* Zr2Rh5As [Pbam, no. 55]: DFT-r2SCAN permittivity at 633 nm (ε1) 13, permittivity at 633 nm (ε2) 28
* GdNi [Cmcm, no. 63]: DFT-r2SCAN net magnetic moment 3.7 μB/atom; vs expt.: saturation moment per atom = 3.6 μB (orthorhombic CrB type, earlier magnetization measurement)
* CsKWS4 [P21/m, no. 11]: r²SCAN+rVV10 mean Bader basin volume (Cs) 36.9 Å³, mean Bader basin volume (K) 21.2 Å³, mean Bader basin volume (W) 15.1 Å³, mean Bader basin volume (S) 34.7 Å³
* La11Ni4Ge6 [C2/m]: DFT-r2SCAN shear modulus 26.3 GPa, Young's modulus 68.8 GPa, Poisson ratio 0.31, density 6.58 g/cm³, hydrostatic bulk modulus 58.3 GPa, universal anisotropy index 0.44
* YbCu4Ag [F-43m]: DFT-r2SCAN electrons per atom (filled shells, Ag 4d) 9.8, band centre from the Fermi level (filled shells, Ag 4d) -5.13 eV
* LuBiCl6 [C2]: r²SCAN+rVV10 hole mass (at 11° from the normal to the bc plane) 2.2 m_e, hole mass (at 11° from c) 4.0 m_e, hole mass (along b) 5.3 m_e
* Pd3TiSe4 [P-43m, no. 215]: r²SCAN+rVV10 mean Bader basin volume (Pd) 21.4 Å³, mean Bader basin volume (Ti) 10.0 Å³, mean Bader basin volume (Se) 28.9 Å³
* Y2CoAgC [P4/mmm, no. 123]: DFT-r2SCAN permittivity at 633 nm (ε1) 3.1, permittivity at 633 nm (ε2) 13
* VNi5Zn4 [P4/mmm, no. 123]: DFT-r2SCAN states at the Fermi level 0.49 per eV per atom
* Rb2TeO3 [C2/m]: DFT-HSE06 calculated least direct gap 4.93 eV, calculated band gap with spin-orbit coupling 4.77 eV, calculated least direct gap with spin-orbit coupling 4.92 eV
* Sr3NiScO6 [C2/c]: r²SCAN+U Curie Weiss temperature 14 K
* Zr3AuIn2 [P4/mmm, no. 123]: DFT-r2SCAN (remark: metallic, and in good metals electrons carry most of the heat) bulk over shear modulus 2.17, longitudinal sound speed 4.42 km/s, transverse sound speed 2.36 km/s, mean sound speed 2.64 km/s, Debye temperature 284 K, minimum lattice thermal conductivity 0.67 W/(m K)